At the PBEsol level, the (150) surface of Nb3AlC (Cmcm) shows an E_surf of 2.56 J m⁻². According to RPA, on RPBE's structures, the (011) surface of MnP-type PtGe (Pnma) (sites: 1) has a CO adsorption energy (RPA) of -0.35 eV. According to r2SCAN, for its lowest face, Gd1 Ni5 (P6/mmm) has an E_surf of 2.02 J m⁻² and a Φ of 4.11 eV. At the r2SCAN level, the (11-2) surface of Mn3FeGe2 (Cm) shows an E_surf of 1.18 J m⁻². At the r2SCAN+U+rVV10 level, Mg1 Mo2 O4(111) surface (Fd-3m) (remark: may be polar) shows an E_surf of 2.04 J m⁻². According to r2SCAN+rVV10, As1 O4 Tl3 (P63) has an atomic volume of 19.7 Å³/atom. At the r2SCANh level, Mo7 O48 Sc16 Se1 (Fmmm) shows a formation energy of -2.97 eV atom⁻¹. At the r2SCAN, harmonic level, BaTa6O16 (Amm2) shows a min. optical phonon freq. at Γ (DFT-r2SCAN, neg. if imag.) of -54 cm^-1, a highest Γ-point phonon frequency without LO-TO splitting (r2SCAN) of 895 cm^-1, a softest cell-doubling zone-boundary phonon in r2SCAN (imaginary frequencies given as negative) of -51 cm^-1, a wavenumber of the largest imaginary mode at the r²SCAN level (written as negative, 0 if absent) of -54 cm^-1 and a highest lattice vibrational frequency from the r2SCAN meta-GGA of 979 cm^-1. According to r2SCAN, Ca1 O4 S1 (I41/amd) has an atomic volume of 12.4 Å³/atom. Experimentally, Ca1 O4 S1 (Cmcm) has a volume of 12.63 Å³/atom (diffraction). At the HSE06 level, LaB2O4Cl (P-1) shows a calculated band gap of 6.66 eV. At the r2SCAN level, Ca7 Ge3 O2 (Cmmm) shows a density of 3.41 g/cc, an energy relative to the most stable decomposition products of 122 meV/atom, a cohesion energy of 4.11 eV atom⁻¹ and a D(EF) of 0.33 per eV per atom. At the r2SCAN+rVV10 level, F11 N5 Sb2(20-1) surface (C2/c) shows an E_vac − E_VBM of 9.96 eV. At the r2SCAN level, Zr2Cu (I4/mcm) shows an atomic volume of 19.0 Å³/atom. As measured, Zr2Cu (I4/mmm) has a volume of 19.33 Å³/atom (diffraction). At the r2SCAN level, Dion–Jacobson CsBiNb2O7 shows an atomic volume of 15.6 Å³/atom. At the r2SCAN level, In2 Mg3 Se6 (Cc) shows a density of 4.17 g/cc, an energy relative to the most stable decomposition products of 31 meV/atom and a cohesion energy of 3.38 eV atom⁻¹. At the HSE06 level, K2MgSnS4 (I-4) shows a calculated direct band gap of 3.65 eV, a calculated E_gap with SO coupling of 3.65 eV, a density of 2.53 g/cc and an energy relative to the most stable decomposition products of 7 meV/atom.